| Crystal | Space group | Case | expt. | Method | Volume [Å³/atom] |
|---|---|---|---|---|---|
| KSbTe2 | C2/c | - | - | BEEF-vdW | 43 |
| MgSc2HfN4 | P2/m | +2% uniaxial deformation along [100] | - | DFT-PBEsol | 11 |
| B2PAs | P-4m2 | at 8 GPa | - | SOGGA11 | 12 |
| Zr2Sn | I4/mcm | - | - | PET-MAD-S 1.6 (machine-learned potential) | 23 |
| Mo2SSeTe2 | R3m | +2.4% equibiaxial strain in (0001) | - | r2SCAN+rVV10 | 23 |
| RhCu2Ga | P4/mmm | +3% uniaxial deformation along [110] | - | DFT-r2SCAN | 13 |
| Mg2PtAg | Fm-3m | - | - | DFT-r2SCAN | 17 |
| RuCu2 | Cmcm | - | - | r2SCAN-L | 13 |
| LaCu2Al | P6_3/mmc | - | - | DFT-r2SCAN | 20 |
| Ga5P2As2Sb | Imm2 | - | - | DFT (LDA) | 22 |
| ZrS2Br2 | C2/m | - | - | HSE06+D3 | 27 |
| Ge5Si3 | P-43m | - | - | optB86b-vdW | 22 |
| MgAuAs | P6_3mc | - | - | DFT-PBEsol | 19 |
| BeZnTe2 | P3m1 | -1.5% equibiaxial strain in (0001) | - | DFT-r2SCAN | 25 |
| Y2BiSbS6 | Pm | - | - | SevenNet-0 (machine-learned potential) | 24 |
| Br | Fmmm | at 2 GPa | Br (Cmce) at ambient pressure: volume = 32.57 Å³/atom (123 K, diffraction) | DFT (LDA) | 27 |